DFT results

Task: estimate the r²SCAN result for ordered Ba0.5Sr0.5HfO3 in Pmm2.
Answer: calculated band gap 4.27 eV

Q: What does rSCAN give for β-CrPO4 ((001) biaxial strain, ε = -1.5%) (remark: not the ground state)?
A: The calculated band gap is 1.73 eV.

Q: What does PBEsol give for CdI2-type HfS2 ((0001) biaxial strain, ε = +1.5%)?
A: The calculated band gap is 0.81 eV.
In the lab, unstrained HfS2 (CdI2-type layered hexagonal, P-3m1) shows a band gap of 2.01 eV (single crystal, 300 K, optical absorption).

Q: What does r²SCAN give for ordered CrW0.5Mo0.5N2 in P3m1 ((0001) biaxial strain, ε = -1%)?
A: The calculated band gap is 0.00 eV.

Task: estimate the PBE0 result for Sr2SnPbO6 (strontium tin lead oxide) in Fm-3m.
Answer: calculated band gap 2.05 eV

Task: estimate the PW91 result for CsSr2AsCl2 in P-6m2.
Answer: calculated band gap 0.55 eV

Task: estimate the r²SCAN result for ordered ReS1.5Te0.5 in P3m1.
Answer: calculated band gap 0.00 eV

Task: estimate the PBEsol result for wurtzite Si0.5Ge0.5.
Answer: calculated band gap 0.35 eV
Experiment gives Si0.5Ge0.5 (alloy, amorphous) an optical gap of 1.43 eV (film, hydrogenated a-Si,Ge:H, about 50 at.% Ge, magnetron sputtered, Tauc plot).